DFT results

According to GGA-PBEsol, tetragonal O2PbTeTi (P4mm, tetragonal) has a V/N of 19 Å³ per atom.
At the GGA-PBEsol level, monoclinic nickel palladium silicide (NiPdSi2) (P21, monoclinic) shows a Fermi-level density of states of 0.252 states/eV per atom.
At the PBE+D3(BJ) level, B1 AsLa (remark: without LO-TO splitting) shows an ω_max(Γ) of 131 cm⁻¹.
According to GGA-PBE, tetragonal Mn-Fe-Ni compound Mn3Fe2Ni5 (P4/mmm, tetragonal) (+1.5% isotropic strain within the (001) plane) has a strain component in the direction normal to (001) of -1.695 %.
At the HSE level, BeZn3Te4 (P3m1) shows a calculated bandgap energy of 2.5 eV.
At the GGA-PBEsol level, hexagonal Au-Ag-In compound AuAg3In2 (P-6m2, hexagonal) (P = 2 GPa) shows a density of states N(E) averaged over approximately EF ± 0.2 eV of 0.225 states/eV per atom.
According to PBE0@PBE, monoclinic ordered Sn0.5Si0.5O2 (P21, monoclinic) (-1.5% isotropic strain within the (010) plane) (remark: doubtful: the step to a band edge, which was taken from another method's bands, may not hold here) has a calculated bandgap energy of 5.0 eV.
According to PET-OMAD-S (machine-learned potential), rhombohedral ordered In0.25Ga0.75P (R3m, rhombohedral) (+0.8% isotropic strain within the (11-20) plane) has a ΔE vs. the undeformed cell of 1.266 meV/atom and an avg. in-plane stress (+ = tension) of 1.185 GPa.
At the MACE-MPA-0 (machine-learned potential) level, trigonal AsBrCrLi (P3m1, trigonal) (using the LiCrAsI cell parameters) shows a lowest ω_opt(Γ) (< 0 if imaginary) of 63.47 cm⁻¹.
According to GGA-PBE, monoclinic Ge2HfO8Zr (Pm, monoclinic) has a V/N of 11 Å³ per atom.
According to GGA-PBEsol, monoclinic K6O7Si2 (P21/c, monoclinic) (uniaxially strained by +1.6% along [010]) has a ΔE vs. the undeformed cell of 0.811 meV/atom and a uniaxial stress (+ tensile, − compressive) of 0.956 GPa.
At the GGA-PBE level, Mn2Zr Laves phase (remark: doubtful: it includes the strain energy of another functional's geometry) shows a formation energy of -0.1 eV/atom. Experiment gives Mn2Zr (P63/mmc) a formation enthalpy of -66.6 kJ/mol, or -0.2301 eV/atom (high-temperature drop calorimetry).